- In4AgCu3ZrHf3Mg4 [R3m]: PET-OMAD-S (machine-learned potential) B0 88 GPa
- URuGa [P-62m], (10-10) surface, 17.4 Å film: DFT-LDA (remark: doubtful: it includes the strain energy of another functional's geometry) surface energy 2.0 J/m²
- Ca3Ir2B [C2/c], (100) surface, 9.0 Å film: r2SCAN+SOC workfunction 3.1 eV
- ScNiSi3 [Cmmm], (100) surface, 5.7 Å film: DFT (PBEsol) electronic DOS in a window of about ±0.2 eV centered on the Fermi energy 0.559 states/eV per atom
- chalcopyrite copper aluminum selenide [I-42d], C at the Se position (C(Se)), with 12.5% carbon: r2SCAN meta-GGA unit cell dimension c 10.70 angstrom, doped-site bond distance d_avg, averaged over the 4 nearest neighbours 1.932 angstrom, ΔV/V (per-atom volumes) -6.839 %
- Ir2Ti2Y(100) surface [I4/mmm], 6.3 Å thin film: r2SCAN meta-GGA electronic DOS in a window of about ±0.2 eV centered on the Fermi energy 1.091 states/eV per atom
- LaNiO3 [Imma], neutral O vacancy (5-fold site), 40-atom cell, from the pure elements: HSE06 hybrid DFT (remark: doubtful: it includes the strain energy of another functional's geometry) energy of formation 1.1 eV
- Al5Ru6Ti(010) surface [Cmmm], 19.0 Å thin film: HISS (remark: doubtful: it includes the strain energy of another functional's geometry) surface energy 2.5 J/m²
- AlGaTi [I4_1/amd]: HSE06 hybrid DFT (remark: doubtful: it includes the strain energy of another functional's geometry) ΔEf -0.5 eV atom⁻¹
- ZnBeSe2(100) surface [Pmn2_1], 9.5 Å thin film: HSE06 hybrid DFT electron affinity 3.1 eV
- scheelite-type zirconium(IV) silicate, Pt at the Si position (Pt(Si)), site fraction 1/8: HSE06 hybrid DFT calculated widest band gap in the vicinity of the Fermi level 3.341 eV, calculated energy gap between occupied and unoccupied states 3.341 eV [expt.: undoped ZrSiO4 (I41/amd): band gap = 7.1 eV (estimate from synchrotron-excited luminescence spectra)]
- Pt3Cu4 [R3m], (11-20) surface, 6.7 Å film: r2SCAN meta-GGA electronic DOS in a window of about ±0.2 eV centered on the Fermi energy 0.721 states/eV per atom